First-principles data

Q: What does DFT (PBE) give for Y₂CdZrO₆ in P2₁/c, no. 14 (ε_[100] = -3%, uniaxial)?
A: The cell length a is 8.861 Å, the b-axis length is 5.428 Å, the c is 5.787 Å, the mass per unit volume is 5.697 g/cm3, the mean distance to the closest neighbouring atom is 2.149 Å and the shortest Cd–neighbor distance in the first coordination shell is 2.194 Å.

Q: What does DFT (r2SCAN) give for Ge₃Hf₃N₈ in R3, no. 146?
A: The calculated min. direct gap is 1.637 eV.

Task: estimate the DFT (PBEsol) result for scheelite-type cerium(III) arsenate.
Answer: largest atomic spin magnetic moment 0.900 μB

Task: estimate the DFT (PBEsol) result for Cs₂FCl in R3̄m, no. 166.
Answer: enthalpy of formation -2.33 eV/atom

Task: estimate the PET-MAD-S 1.6 (machine-learned potential) result for Li₂AuGe in F4̄3m, no. 216 (lattice parameters set to Li₂AuSn values) (remark: without LO-TO splitting).
Answer: highest phonon wavenumber at q = 0 (without LO–TO splitting) 312 cm-1

Q: What does PET-OMat-S (machine-learned potential) give for ZrSn3Te8 in R-3m?
A: The average volume per atom is 33.8 Å3/atom.

Task: estimate the HSEsol result for a 2D sheet of CGT (strained +2.4% along both in-plane axes).
Answer: largest atomic spin magnetic moment 3.320 μB

Q: What does optB88-vdW give for GeBiSbTe₄ in Cm, no. 8?
A: The enthalpy of formation is -0.17 eV/atom.

Task: estimate the rev-vdW-DF2 result for BiGaSb2Te6 in R3m.
Answer: N(E) within ~0.2 eV of E_F 0.196 states/eV per atom

Task: estimate the hybrid DFT (HSE06) result for FeF2 in P42/mnm (remark: not the ground state).
Answer: largest atomic spin magnetic moment 3.762 μB
In the lab, it shows an ordered moment of 3.93 μB (rutile, single crystal, for Fe, high-energy nonresonant magnetic x-ray diffraction).

Q: What does DFT (PBE) give for NbMo in R3̄m, no. 166 (remark: doubtful: it includes the strain energy of another functional's geometry)?
A: The enthalpy of formation is 0.27 eV/atom.

Q: What does WC give for GeGa4Te7 in P-3m1?
A: The N(E) within ~0.4 eV of E_F is 0.453 states/eV per atom.

Task: estimate the DFT (PBEsol) result for Ge₇Si in P3m1, no. 156 ((0001) biaxial strain, ε_∥ = +3%, ε_⊥ = 0).
Answer: lowest Γ-point phonon frequency excluding acoustic modes (imaginary reported as negative) 48.81 cm-1

Task: estimate the HSE06@PBE result for stannic oxide in P3₂21, no. 154 (under 4 GPa).
Answer: calculated band gap 2.95 eV
In experiments on SnO2 (tetragonal, P42/mnm) at ambient pressure, the band gap is 3.6 eV.

Task: estimate the DFT (PBE) result for Co₂PtNiSi₄ in Pm, no. 6 (+2% biaxial strain parallel to (010)).
Answer: calculated band gap 0.00 eV

Q: What does GW (G₀W₀@PBE) give for InGaO₃ in R32, no. 155?
A: The calculated band gap is 3.09 eV.
Experiment gives InGaO3 (β-Ga2O3 type, C2/m) a band gap of 3.3 eV (approximate).

Q: What does DFT (PBEsol) give for LuScGaN3 in I4mm (remark: doubtful)?
A: The enthalpy of formation is -1.36 eV/atom.

Q: What does DFT (PBEsol) give for TbZn₂Ga in Fm3̄m, no. 225?
A: The magnetic moment is 1.42 Bohr magnetons per atom.

Q: What does DFT (PBE) give for Co₃Sn₂ in R3̄m, no. 166 (+4.5% biaxial strain parallel to (0001)) (remark: doubtful)?
A: The strain energy E_s is 40.41 meV/atom and the ⟨σ_∥⟩ (tension positive) is 8.000 GPa.

Q: What does DFT (PBE) give for TiCr₂Sn₆ in C222, no. 21 (remark: doubtful)?
A: The enthalpy of formation is 0.17 eV/atom.

Task: estimate the DFT (r2SCAN) result for Al₄NPSb₂ in R3m, no. 160 (under 0.5 GPa).
Answer: volumetric strain -0.698 %

Q: What does PET-OMat-S (machine-learned potential) give for In₂AsSb in P3m1, no. 156 (ε_[0001] = -3%, uniaxial)?
A: The strain energy E_s is 7.250 meV/atom and the uniaxial normal stress (compression negative) is -2.293 GPa.

Task: estimate the DFT (PBEsol) result for B2 AuY in Pm-3m.
Answer: mass per unit volume 10.63 g/cm3, mean distance to the closest neighbouring atom 3.072 Å, cell length a 3.548 Å and mean Y-site bond distance (CN = 8) 3.072 Å
In the lab, it shows a = 3.559 Å (diffraction).

Task: estimate the DFT (PBEsol) result for SnZnGe2N4 in Cm.
Answer: average volume per atom 13.3 Å3/atom

Q: What does DFT (r2SCAN) give for CsSnCl₂Br in P4/mmm, no. 123 (+2% biaxial strain parallel to (001))?
A: The average volume per atom is 37.6 Å3/atom.

Q: What does MACE-MPA-0 (machine-learned potential) give for NbNiGe₂Si₂ in F222, no. 22?
A: The lowest Γ-point phonon frequency excluding acoustic modes (imaginary reported as negative) is -33.48 cm-1.

Q: What does MACE-MPA-0 (machine-learned potential) give for CoNiC₂ in Amm2, no. 38?
A: The average volume per atom is 7.8 Å3/atom.

Task: estimate the PET-OMat-S (machine-learned potential) result for CdFeO₂ in P4/mmm, no. 123 (lattice parameters set to MgCdO₂ values).
Answer: arithmetic mean of the Voigt and Reuss shear moduli 36.73 GPa, modulus of elasticity (Hill average) 101.8 GPa, stiffness matrix element C11 201.5 GPa, stiffness matrix element C12 113.2 GPa, stiffness matrix element C13 131.2 GPa and stiffness matrix element C33 187.0 GPa

Q: What does PET-OMAD-S+D3(BJ) (machine-learned potential) give for Ga₅P₂As₃ in I4̄m2, no. 119 (ε_[100] = -1%, uniaxial)?
A: The average volume per atom is 20.9 Å3/atom.

Task: estimate the DFT (r2SCAN) result for LaScAl₂O₆ in P3̄m1, no. 164 (-0.5% biaxial strain parallel to (101̄0)).
Answer: average volume per atom 11.8 Å3/atom

Task: estimate the DFT (PBE) result for 2H-silver gallate.
Answer: calculated band gap 0.75 eV
Experimentally, AgGaO2 (α, delafossite, R-3m) has a band gap of 2.38 eV.

Task: estimate the DFT (PBEsol) result for zinc(II) sulfide in P6₃mc, no. 186 (optimized at 12 GPa from an initial P63mc cell).
Answer: enthalpy relative to the R3m phase 0.29 meV/atom